Computed values

crystal; space group; method; remark; result; experiment
tetragonal NiCu2Zn; No. 123; r2SCAN; -; "largest phonon frequency in the Brillouin zone 268 1/cm; average phonon frequency 178 1/cm; Debye temperature ΘD based on the mean phonon frequency ⟨ω⟩ 341 K; largest gap in the phonon spectrum 0 1/cm; ZPE 33.1 meV per atom; cv at 298 K 0.372 J/(g K)"; -
Lu6Ge4O17; P2/c; r2SCAN; -; "largest phonon frequency in the Brillouin zone 893 1/cm; highest long-wavelength LO phonon frequency ωLO 893 1/cm; average phonon frequency 364 1/cm; Debye temperature ΘD based on the mean phonon frequency ⟨ω⟩ 698 K; largest gap in the phonon spectrum 95 1/cm; ZPE 67.7 meV per atom"; -
Ba3CoSb2O9; P63/mmc; r²SCAN+U; -; "largest phonon frequency in the Brillouin zone 757 1/cm; average phonon frequency 298 1/cm; Debye temperature ΘD based on the mean phonon frequency ⟨ω⟩ 573 K; largest gap in the phonon spectrum 29 1/cm; ZPE 55.5 meV per atom; cv at 298 K 0.355 J/(g K)"; -
trigonal Ag5MgSbO6; No. 163; r2SCAN; -; "largest phonon frequency in the Brillouin zone 654 1/cm; average phonon frequency 280 1/cm; Debye temperature ΘD based on the mean phonon frequency ⟨ω⟩ 537 K; largest gap in the phonon spectrum 17 1/cm; ZPE 52.0 meV per atom; cv at 298 K 0.345 J/(g K)"; -
rhombohedral Rb2CaP2O6; No. 166; r2SCAN; -; "largest phonon frequency in the Brillouin zone 1156 1/cm; highest long-wavelength LO phonon frequency ωLO 1156 1/cm; average phonon frequency 394 1/cm; Debye temperature ΘD based on the mean phonon frequency ⟨ω⟩ 756 K; largest gap in the phonon spectrum 252 1/cm; ZPE 73.3 meV per atom"; -
monoclinic Zn2GeF8; No. 12; r2SCAN; -; "largest phonon frequency in the Brillouin zone 676 1/cm; highest long-wavelength LO phonon frequency ωLO 676 1/cm; average phonon frequency 298 1/cm; Debye temperature ΘD based on the mean phonon frequency ⟨ω⟩ 572 K; largest gap in the phonon spectrum 29 1/cm; ZPE 55.5 meV per atom"; -
triclinic Co(SO4)F; No. 2; r²SCAN+U; -; "largest phonon frequency in the Brillouin zone 1220 1/cm; highest long-wavelength LO phonon frequency ωLO 1212 1/cm; average phonon frequency 466 1/cm; Debye temperature ΘD based on the mean phonon frequency ⟨ω⟩ 895 K; largest gap in the phonon spectrum 330 1/cm; ZPE 86.7 meV per atom"; -
monoclinic Cu3PSe3S; No. 8; r2SCAN; -; "largest phonon frequency in the Brillouin zone 424 1/cm; highest long-wavelength LO phonon frequency ωLO 421 1/cm; average phonon frequency 178 1/cm; Debye temperature ΘD based on the mean phonon frequency ⟨ω⟩ 341 K; largest gap in the phonon spectrum 49 1/cm; ZPE 33.0 meV per atom"; -
trigonal InAlVF6; No. 149; r²SCAN+U; -; "largest phonon frequency in the Brillouin zone 635 1/cm; highest long-wavelength LO phonon frequency ωLO 635 1/cm; average phonon frequency 291 1/cm; Debye temperature ΘD based on the mean phonon frequency ⟨ω⟩ 559 K; largest gap in the phonon spectrum 59 1/cm; ZPE 54.2 meV per atom"; -
MgHg3Te4; P-43m; r²SCAN+rVV10; -; "largest phonon frequency in the Brillouin zone 258 1/cm; highest long-wavelength LO phonon frequency ωLO 256 1/cm; average phonon frequency 103 1/cm; Debye temperature ΘD based on the mean phonon frequency ⟨ω⟩ 197 K; largest gap in the phonon spectrum 102 1/cm; ZPE 19.1 meV per atom"; -
rhombohedral Na3SmBr6; No. 148; r²SCAN+rVV10; -; "largest phonon frequency in the Brillouin zone 214 1/cm; highest long-wavelength LO phonon frequency ωLO 214 1/cm; average phonon frequency 108 1/cm; Debye temperature ΘD based on the mean phonon frequency ⟨ω⟩ 207 K; largest gap in the phonon spectrum 33 1/cm; ZPE 20.1 meV per atom"; -
hexagonal W2N; No. 194; r2SCAN; -; "largest phonon frequency in the Brillouin zone 609 1/cm; average phonon frequency 285 1/cm; Debye temperature ΘD based on the mean phonon frequency ⟨ω⟩ 547 K; largest gap in the phonon spectrum 215 1/cm; ZPE 53.0 meV per atom; cv at 298 K 0.163 J/(g K)"; -
Li2MnSnS4; Pna21; r2SCAN; -; "largest phonon frequency in the Brillouin zone 413 1/cm; highest long-wavelength LO phonon frequency ωLO 412 1/cm; average phonon frequency 234 1/cm; Debye temperature ΘD based on the mean phonon frequency ⟨ω⟩ 449 K; largest gap in the phonon spectrum 23 1/cm; ZPE 43.5 meV per atom"; -
orthorhombic Nb2PS10; No. 18; r²SCAN+rVV10; -; "largest phonon frequency in the Brillouin zone 624 1/cm; average phonon frequency 276 1/cm; Debye temperature ΘD based on the mean phonon frequency ⟨ω⟩ 530 K; largest gap in the phonon spectrum 50 1/cm; ZPE 51.3 meV per atom; cv at 298 K 0.508 J/(g K)"; -
Bi3ScS6; R-3; r²SCAN+rVV10; -; "largest phonon frequency in the Brillouin zone 347 1/cm; highest long-wavelength LO phonon frequency ωLO 347 1/cm; average phonon frequency 165 1/cm; Debye temperature ΘD based on the mean phonon frequency ⟨ω⟩ 317 K; largest gap in the phonon spectrum 0 1/cm; ZPE 30.7 meV per atom"; -
trigonal Ba3ZnRu2O9; No. 164; r2SCAN; -; "largest phonon frequency in the Brillouin zone 732 1/cm; average phonon frequency 298 1/cm; Debye temperature ΘD based on the mean phonon frequency ⟨ω⟩ 571 K; largest gap in the phonon spectrum 51 1/cm; ZPE 55.3 meV per atom; cv at 298 K 0.373 J/(g K)"; Ba3ZnRu2O9 (P63/mmc): Debye temperature 390 K (polycrystal, calorimetric, heat capacity)
cubic Cr4GeSe8; No. 216; r2SCAN; may be too low, without LO-TO splitting; largest phonon frequency in the Brillouin zone 296 1/cm; -
orthorhombic In2MoSbO8; No. 65; r²SCAN+U; -; "largest phonon frequency in the Brillouin zone 813 1/cm; highest long-wavelength LO phonon frequency ωLO 805 1/cm; average phonon frequency 372 1/cm; Debye temperature ΘD based on the mean phonon frequency ⟨ω⟩ 714 K; largest gap in the phonon spectrum 0 1/cm; ZPE 69.2 meV per atom"; -
Ba4Au2AsP; P2/m; r²SCAN+rVV10; -; "largest phonon frequency in the Brillouin zone 224 1/cm; highest long-wavelength LO phonon frequency ωLO 224 1/cm; average phonon frequency 89 1/cm; Debye temperature ΘD based on the mean phonon frequency ⟨ω⟩ 171 K; largest gap in the phonon spectrum 0 1/cm; ZPE 16.6 meV per atom"; -
rhombohedral ordered In1.5Ga0.5O3; No. 148; r2SCAN; -; "largest phonon frequency in the Brillouin zone 677 1/cm; average phonon frequency 339 1/cm; Debye temperature ΘD based on the mean phonon frequency ⟨ω⟩ 651 K; largest gap in the phonon spectrum 10 1/cm; ZPE 63.1 meV per atom; cv at 298 K 0.383 J/(g K)"; -
As; Cmce; r²SCAN+rVV10; -; "largest phonon frequency in the Brillouin zone 270 1/cm; average phonon frequency 163 1/cm; Debye temperature ΘD based on the mean phonon frequency ⟨ω⟩ 312 K; largest gap in the phonon spectrum 64 1/cm; ZPE 30.2 meV per atom; cv at 298 K 0.313 J/(g K)"; As (phase not stated): Debye temperature 282 K (calorimetric, near 0 K, from T^3 law)
SbOF3; P212121; r2SCAN; -; "largest phonon frequency in the Brillouin zone 899 1/cm; highest long-wavelength LO phonon frequency ωLO 899 1/cm; average phonon frequency 333 1/cm; Debye temperature ΘD based on the mean phonon frequency ⟨ω⟩ 640 K; largest gap in the phonon spectrum 162 1/cm; ZPE 62.0 meV per atom"; -
monoclinic Ba(N3)2; No. 11; r2SCAN; -; "largest phonon frequency in the Brillouin zone 2240 1/cm; highest long-wavelength LO phonon frequency ωLO 2240 1/cm; average phonon frequency 549 1/cm; Debye temperature ΘD based on the mean phonon frequency ⟨ω⟩ 1054 K; largest gap in the phonon spectrum 713 1/cm; ZPE 102.2 meV per atom"; -
monoclinic Mn2CrSe3S; No. 8; r2SCAN; -; "largest phonon frequency in the Brillouin zone 307 1/cm; average phonon frequency 168 1/cm; Debye temperature ΘD based on the mean phonon frequency ⟨ω⟩ 322 K; largest gap in the phonon spectrum 20 1/cm; ZPE 31.2 meV per atom; cv at 298 K 0.381 J/(g K)"; -
tetragonal CuMnTeO6; No. 102; r²SCAN+U; may be too low, without LO-TO splitting; largest phonon frequency in the Brillouin zone 709 1/cm; -
α-P3N5; No. 15; r2SCAN; -; "largest phonon frequency in the Brillouin zone 1537 1/cm; highest long-wavelength LO phonon frequency ωLO 1537 1/cm; average phonon frequency 640 1/cm; Debye temperature ΘD based on the mean phonon frequency ⟨ω⟩ 1229 K; largest gap in the phonon spectrum 116 1/cm; ZPE 119.1 meV per atom"; -
orthorhombic LiCaVO4; No. 63; r2SCAN; -; "largest phonon frequency in the Brillouin zone 942 1/cm; highest long-wavelength LO phonon frequency ωLO 942 1/cm; average phonon frequency 384 1/cm; Debye temperature ΘD based on the mean phonon frequency ⟨ω⟩ 736 K; largest gap in the phonon spectrum 271 1/cm; ZPE 71.4 meV per atom"; -
Sr2GaGeN; P21/m; r2SCAN; may be too low, without LO-TO splitting; largest phonon frequency in the Brillouin zone 651 1/cm; -
monoclinic SmCuS2; No. 14; r2SCAN; -; "largest phonon frequency in the Brillouin zone 320 1/cm; highest long-wavelength LO phonon frequency ωLO 320 1/cm; average phonon frequency 178 1/cm; Debye temperature ΘD based on the mean phonon frequency ⟨ω⟩ 341 K; largest gap in the phonon spectrum 15 1/cm; ZPE 33.0 meV per atom"; -
Sr2Al(CO3)F5; P21/c; r2SCAN; -; "largest phonon frequency in the Brillouin zone 1543 1/cm; highest long-wavelength LO phonon frequency ωLO 1543 1/cm; average phonon frequency 405 1/cm; Debye temperature ΘD based on the mean phonon frequency ⟨ω⟩ 777 K; largest gap in the phonon spectrum 319 1/cm; ZPE 75.3 meV per atom"; -
orthorhombic ZrGe2; No. 63; r2SCAN; -; "largest phonon frequency in the Brillouin zone 254 1/cm; average phonon frequency 169 1/cm; Debye temperature ΘD based on the mean phonon frequency ⟨ω⟩ 324 K; largest gap in the phonon spectrum 0 1/cm; ZPE 31.4 meV per atom; cv at 298 K 0.298 J/(g K)"; -
monoclinic Fe(H2PO4)2·2H2O; No. 14; r²SCAN+U+rVV10; -; "largest phonon frequency in the Brillouin zone 3418 1/cm; highest long-wavelength LO phonon frequency ωLO 3418 1/cm; average phonon frequency 929 1/cm; Debye temperature ΘD based on the mean phonon frequency ⟨ω⟩ 1781 K; largest gap in the phonon spectrum 1026 1/cm; ZPE 172.7 meV per atom"; -